We ran PBE0 on HfTiO4 (Pnc2) (+2.4% biaxial strain in the (001) plane) and found that its theoretical min. direct gap is 5.229 eV.

We ran GFN1-xTB (tight binding) on SnSi3 (R3) and found that its mean atomic volume is 23.7 Å³ per atom.

We ran EAM (force field) on Co2Cu2Pt (R3m, #160) and found that its minimum optical phonon frequency ω_min at the Γ point (imaginary modes negative) is 51.33 cm^-1.

When SiO2 (Cm, #8) is calculated with PBE0@PBE, the theoretical band-gap energy is 8.06 eV. Experimentally, SiO2 (α-quartz, P3121) has a band gap of 8.9 eV.

When In4As3Sb (Amm2, #38) is calculated with PET-OMat-S (machine-learned potential), the Θ_D (elastic) is 215.2 K.

We ran DFT-r2SCAN on InZn3 (I4/mmm, #139) and found that its mean atomic volume is 17.2 Å³ per atom.

When TlSc3 (Pm-3m, #221) is calculated with DFT-PBE, the bulk modulus B is 60 GPa.

We ran DFT-r2SCAN on HgCdS2 (P-4m2, #115) (+2.25% shear strain between [110] and [001]) and found that its minimum optical phonon frequency ω_min at the Γ point (imaginary modes negative) is 30.66 cm^-1.

We ran DFT-r2SCAN on HfTiCN (Pm, #6) (+1.6% uniaxial strain along [001]) and found that its mean atomic volume is 11.1 Å³ per atom.

We ran DFT-PBE on Mn3Sn (P63/mmc) (spins alternating (0001) planes) (remark: doubtful: it includes the strain energy of another functional's geometry) and found that its total energy relative to the ferromagnetically initialized calculation is -41.00 meV per Mn atom.

When α-Cr is calculated with DFT (LDA) (remark: doubtful), the mean atomic volume is 10.9 Å³ per atom. In experiments on Cr (Im-3m), the volume is 11.99 Å³/atom (diffraction).

We ran DFT-r2SCAN on half-Heusler PdYSb and found that its mean atomic volume is 23.7 Å³ per atom.